According to PBE, wurtz-stannite MgCu<sub>2</sub>SiS<sub>4</sub> has a V/N of 19.1 Å³ per atom. When MgCu2SiS4 (Pmn21) is measured, the volume is 18.83 Å³/atom (293 K, diffraction). According to an optimally tuned hybrid with spin-orbit coupling, orthorhombic Sb<sub>2</sub>Se<sub>3</sub> (Pnma) (structure relaxed with r2SCAN+rVV10) has a calculated min. direct gap of 1.29 eV. When Sb2Se3 (Pnma) is measured, the smallest direct gap is 1.17 eV (orthorhombic, 298 K).